Simulation summary

compound & symmetry & system & functional & remark & result & experiment \\
\hline
BiGaMg$_{2}$O$_{6}$ & R3 & - & TPSSh & - & calculated band gap 2.21 eV & - \\
AlLuPt$_{2}$ & Fm$\bar{3}$m & - & hybrid DFT (HSE06) & doubtful: the cell is unstable against strain in DFT & elastic constant C11 166.6 GPa; elastic constant C12 142.8 GPa; elastic constant C44 -44.30 GPa & - \\
As$_{3}$GaIn$_{3}$N & R3m & - & SOGGA & - & density of states within about 0.2 eV of the Fermi level 0.128 states/eV per atom & - \\
Al$_{2}$GaN$_{5}$Tl$_{2}$ & I$\bar{4}$m2 & - & PET-OMat-S+D3(BJ) (machine-learned potential) & without LO-TO splitting & top optical phonon 696 cm-1 & - \\
Al4Zr2C5 & R-3m & +1.5% uniaxial strain along [1-100] & DFT (LDA) & - & density of states within about 0.4 eV of the Fermi level 0.174 states/eV per atom & - \\
Sr2BiTaO6 & C2/m & - & DFT (PBEsol) & - & volume 14.7 Å³/atom & - \\
SeSiZr & P4/nmm & - & PET-OMAD-S (machine-learned potential) & - & energy of formation -1.19 eV/atom & - \\
Au$_{2}$CdS$_{3}$SeSi & Cm & - & PET-OMat-S (machine-learned potential) & doubtful: it relaxed to a cell whose proportions differ from the given one's by over 8% & shear modulus (Hill average) 9.78 GPa; Young's modulus (Hill average) 23.88 GPa; Poisson's ratio (Hill average) 0.221; longitudinal speed of sound in a polycrystal 2.152 km/s; transverse speed of sound in a polycrystal 1.288 km/s; elastic Debye temperature 145.1 K & - \\
B$_{4}$Ni & R$\bar{3}$m & (0001)-plane biaxial strain: -0.8% & PBEsol+DMFT & - & calculated band gap 0.00 eV & - \\
C$_{10}$H$_{4}$F$_{3}$NO$_{2}$S & P2$_{1}$/c & - & r2SCAN+D3(BJ) & - & volume 10.9 Å³/atom & volume = 11.35 Å³/atom (120 K, diffraction) \\
CuPS$_{3}$ & P4$_{2}$/mnm & - & DFT (r2SCAN) & - & mean electron mass 2.05 m_e & - \\
Ag$_{3}$Cu$_{5}$ & P2/m & (001)-plane biaxial strain: +1.5% & DFT (PBEsol) & - & energy relative to the unstrained cell 1.980 meV/atom; mean in-plane stress, positive in tension 1.613 GPa & - \\
Al$_{2}$As$_{2}$ORb$_{2}$ & C2/m & - & DFT (PBEsol) & - & transverse speed of sound in a polycrystal 2.441 km/s; elastic Debye temperature 279.9 K & - \\
Co3Al2Si & P4/mmm & spins ferromagnetic & DFT (PBEsol) & - & net moment 0.19 μB/atom & - \\
As$_{4}$BeHgSi$_{2}$ & I$\bar{4}$ & - & MACE-MPA-0 (machine-learned potential) & - & elastic constant C44 38.25 GPa; Poisson's ratio (Hill average) 0.316; longitudinal speed of sound in a polycrystal 4.572 km/s; transverse speed of sound in a polycrystal 2.372 km/s; elastic Debye temperature 281.5 K & - \\
Ba2GaTaO6 & Fm-3m & - & hybrid DFT (HSE06) & - & density 7.904 g/cm³; mean distance to the nearest neighbour 2.169 Å; lattice constant a 8.052 Å; mean distance from the Ta site to its 6 nearest neighbours 1.995 Å & - \\